{"formula": "ZnSiN2", "sg": "No. 160", "xc": "MS1", "effective mass of electrons [m_0]": 0.23}
{"formula": "NbVAl2", "sg": "No. 139", "xc": "OFR2", "remark": "doubtful: it includes the strain energy of another functional's geometry", "formation enthalpy [eV atom⁻¹]": -0.3}
{"formula": "Hf2Ti2O", "sg": "No. 123", "case": "uniaxial strain ∥ [110]: -1%", "xc": "HSE06", "remark": "without LO-TO splitting", "maximum zone-center phonon frequency (no LO-TO splitting) [cm⁻¹]": 474}
{"formula": "Pt2InSn", "sg": "P4/mmm", "xc": "PET-OMAD-S (machine-learned potential)", "bulk modulus [GPa]": 140}
{"formula": "KAgHfF6", "sg": "P312", "xc": "HSE06", "volume per atom [Å³ per atom]": 19}
{"formula": "NaSr2O6I", "sg": "No. 225", "xc": "r2SCANh+SOC", "computed energy band gap [eV]": 4.6}
{"formula": "KGe2H3O5", "sg": "No. 1", "xc": "r2SCAN", "density [g cm⁻³]": 2.726, "mean nearest-neighbor separation [angstrom]": 1.425, "lattice parameter a [angstrom]": 3.109, "unit cell dimension b [angstrom]": 6.234, "c-axis length [angstrom]": 8.432, "avg. NN distance at the K site (4 neighbors) [angstrom]": 2.635}
{"formula": "HfMo2Si6", "sg": "No. 21", "xc": "PET-OMat-S (machine-learned potential)", "volume per atom [Å³ per atom]": 14}
{"formula": "L21 ScCo2Sn", "case": "P = 5 GPa", "expt.": "ScCo2Sn (Fm-3m) at ambient pressure: volume = 14.81 Å³/atom (diffraction)", "xc": "PBEsol", "volume per atom [Å³ per atom]": 14}
{"formula": "Ta3NbV6Al2", "sg": "No. 160", "xc": "r2SCAN", "density of states N(E) averaged over approximately E_F ± 0.4 eV [states/eV per atom]": 1.035, "highest zone-center phonon frequency of the computed cell [cm⁻¹]": 463.5, "excess enthalpy over a mechanical mixture of R-3m Nb2V3Al and R-3m Ta2V3Al [meV atom⁻¹]": 0.315}
{"formula": "Ta2W2Se6TeS", "sg": "No. 8", "xc": "r2SCAN+D3(BJ)", "formation enthalpy [eV atom⁻¹]": -0.7}
{"formula": "TaWS2Se2", "sg": "No. 156", "case": "+3% biaxial strain parallel to (0001), zero out-of-plane strain", "xc": "r2SCAN+D3(BJ)", "mean nearest-neighbor separation [angstrom]": 2.502, "shortest center-to-vertex distance in the Se coordination polyhedron [angstrom]": 2.563, "distance from Se to its farthest first-shell neighbor [angstrom]": 2.600}
{"formula": "LiInSSe", "sg": "No. 24", "case": "uniaxial strain ∥ [100]: -1.5%", "xc": "HISS", "computed min. direct gap [eV]": 3.283}
{"formula": "CaCu2SiTe4", "sg": "No. 121", "xc": "r2SCAN", "volume per atom [Å³ per atom]": 30}
{"formula": "Pt2Al", "sg": "No. 225", "xc": "r2SCAN", "resistivity ρ at 300 K [μΩ·cm]": 3}
{"formula": "Sc6Sn2C", "sg": "No. 225", "xc": "r2SCAN", "density of states N(E) averaged over approximately E_F ± 0.2 eV [states/eV per atom]": 1.038}